{"compound": "MgTi2Pt9", "space_group": "P4/mmm", "method": "DFT-HSE06", "calculated E_g [eV]": 0.0}
{"compound": "La6CoSn2 intermetallic", "space_group": "P-62m, no. 189", "system": "(0001)-plane biaxial strain: +0.75%", "method": "DFT-PBEsol", "volume [A^3/atom]": 29}
{"compound": "Mn2FeCo", "space_group": "Imm2", "method": "DFT-PBEsol", "enthalpy of formation [eV/atom]": 0.1}
{"compound": "MgGa2GeO6", "space_group": "R3", "method": "DFT-r2SCAN", "photon energy at which the absorption coefficient reaches 10 μm⁻¹ [eV]": 5.078, "reflectance R at λ = 589 nm [%]": 10.08, "589 nm refractive index": 1.930, "extinction coefficient at 589 nm": 0.000, "193 nm refractive index": 2.207, "extinction coefficient at 193 nm": 0.304}
{"compound": "SnPb2TeO4Br2", "space_group": "Amm2", "system": "-1.2% biaxial strain in the (100) plane", "method": "DFT-HSE06", "calculated E_g [eV]": 2.2}
{"compound": "C10H6Br2N2O4", "space_group": "P-1, no. 2", "system": "at 1 GPa", "method": "HSE06+D3", "volume [A^3/atom]": 12}
{"compound": "hafnium silicon selenide (HfSiSe)", "space_group": "P4/nmm, no. 129", "system": "(100)-plane biaxial strain: +2%", "experiment": "unstrained HfSiSe (P4/nmm): volume = 18.27 Å³/atom (diffraction)", "method": "PET-OMat-S (machine-learned potential)", "volume [A^3/atom]": 19}
{"compound": "Cr2Ir3Zn intermetallic", "space_group": "P4/mmm, no. 123", "method": "MACE-MPA-0 (machine-learned potential)", "incompressibility [GPa]": 253}
{"compound": "cadmium vanadium oxide Cd2V3O8", "space_group": "C2/m, no. 12", "method": "DFT-HSE06", "net magnetization [Bohr magnetons per atom]": 0.2}
{"compound": "HfZr2Rh3 intermetallic", "space_group": "Immm, no. 71", "method": "SevenNet-0 (machine-learned potential)", "volume [A^3/atom]": 18}
{"compound": "WPd2NiGe2", "space_group": "P-4m2", "method": "DFT-r2SCAN", "volume [A^3/atom]": 15}
{"compound": "KAgO2", "space_group": "Pmmm", "system": "-1% biaxial strain in the (001) plane", "method": "DFT-r2SCAN", "calculated E_g [eV]": 1.0}
{"compound": "hafnium oxide Hf2O", "space_group": "P-3m1, no. 164", "method": "PET-OMAD-S (machine-learned potential)", "c44 [GPa]": 99.52, "Poisson's ratio ν_H in the Hill approximation": 0.274, "longitudinal sound velocity v_l (polycrystalline) [km s⁻¹]": 4.541, "S-wave velocity of the polycrystalline material [km s⁻¹]": 2.535, "elastic-constant Debye temperature T_D [K]": 340.7}
{"compound": "Fe3Pt2Ni3 intermetallic", "space_group": "P-4m2, no. 115", "method": "revTPSS", "remark": "doubtful: it includes the strain energy of another functional's geometry", "enthalpy of formation [eV/atom]": -0.1}
{"compound": "In7As3Sb4", "space_group": "R3, no. 146", "method": "PET-MAD-S 1.6 (machine-learned potential)", "volume [A^3/atom]": 32}
{"compound": "hafnium titanium tantalum silicide HfTiTa2Si4", "space_group": "Pmmm, no. 47", "method": "DFT-PBEsol", "incompressibility [GPa]": 162}
{"compound": "Mn4Rh4CuIr3Si4", "space_group": "P-43m, no. 215", "method": "HISS", "net magnetization [Bohr magnetons per atom]": 1.2}
{"compound": "C6H6Cl6FeO9Ru2", "space_group": "P-1, no. 2", "system": "at 0.5 GPa", "method": "rVV10", "net magnetization [Bohr magnetons per atom]": 0.1}
{"compound": "YIrP", "space_group": "P-6m2", "method": "PET-OMat-S (machine-learned potential)", "enthalpy of formation [eV/atom]": -1.2}
{"compound": "In4Bi intermetallic", "space_group": "P-3m1, no. 164", "method": "PET-OMAD-S (machine-learned potential)", "enthalpy of formation [eV/atom]": 0.0}
{"compound": "TiRuNi3Al3", "space_group": "Amm2", "system": "+1.6% uniaxial strain along [100], other dimensions held", "method": "DFT-HSE06", "density of electronic states g(E) within roughly 0.2 eV on either side of the Fermi level [states/eV per atom]": 0.360}
{"compound": "bcc copper", "experiment": "Cu (Fm-3m): density = 8.93 g/cm³ (wire)", "method": "DFT-r2SCAN", "calculated density [g/cm3]": 9.171, "nearest-neighbor distance averaged over all atoms [angstrom]": 2.463, "cell parameter a [angstrom]": 2.844, "minimum Cu–neighbor distance d_min [angstrom]": 2.463}
{"compound": "Fe3Co4Ni3", "space_group": "P3m1", "method": "DFT-r2SCAN", "enthalpy of formation [eV/atom]": 0.0}
{"compound": "RuNi3Co2", "space_group": "P3m1", "method": "PBEsol+DMFT", "largest paramagnetic-state d-shell local moment at long times [μB]": 0.864, "largest instantaneous d-shell moment m_inst [μB]": 1.650, "mass enhancement m*/m": 2.080}